First-principles data

## Ba3BN3 (P4/mmm)
DFT-HSE06 results
calculated E_gap: 1.4 eV

## trigonal Sc₂CBr₂ (P3̄m1)
DFT-HSE06 results
calculated E_gap: 1.5 eV

## cubic silver niobium sulfide (Ag₃NbS₄) (P4̄3m)
r2SCAN+rVV10 results
calculated E_gap: 1.8 eV

## tetragonal cerium thorium oxide (CeTh₂O₆) (I4/mmm)
DFT-HSE06 results
calculated E_gap: 3.4 eV

## tetragonal KHS (I4/m)
DFT-HSE06 results
calculated E_gap: 4.5 eV

## orthorhombic magnesium fluoride (MgF₂) (Pnma)
DFT-r2SCAN results
calculated E_gap: 7.9 eV
observed: MgF2 (P42/mnm): band gap = 12.2 eV

## NbO2Br (Ama2)
DFT-HSE06 results
calculated E_gap: 2.8 eV

## tetragonal gold chloride (AuCl) (I4₁/amd)
DFT-HSE06 results
calculated E_gap: 2.1 eV

## rhombohedral Sr₁₃Ti₁₂GeO₃₉ (R3̄)
DFT-r2SCAN results
calculated E_gap: 2.4 eV

## monoclinic intermetallic Pt₁₃Cu₂Zn₅ (P2/m)
DFT-r2SCAN results
calculated E_gap: 0.0 eV

## orthorhombic gallium aluminum sulfide (GaAlS₃) (Cmc2₁)
HSE06+D3 results
calculated E_gap: 3.4 eV

## Al2Te3 (Cc)
DFT-HSE06 results
calculated E_gap: 2.1 eV
observed: Al2Te3 (phase not stated): band gap = 2.5 eV

## cubic C (Fd3̄m)
DFT-HSE06 results
calculated E_gap: 5.3 eV
observed: band gap = 5.45 eV (diamond, undoped)

## monoclinic intermetallic Sm₄Mg₃Co₂ (P2/m)
DFT-r2SCAN results
remark: 4f levels left out
calculated E_gap: 0.0 eV

## hexagonal Ba₃Sb₂O₃ (P6₃mc)
an optimally tuned hybrid with spin-orbit coupling results
calculated E_gap: 1.9 eV

## rhombohedral lanthanum tungsten nitride (LaWN₃) (R3c)
DFT-HSE06 results
calculated E_gap: 2.0 eV
observed: band gap = 1.2 eV (powder)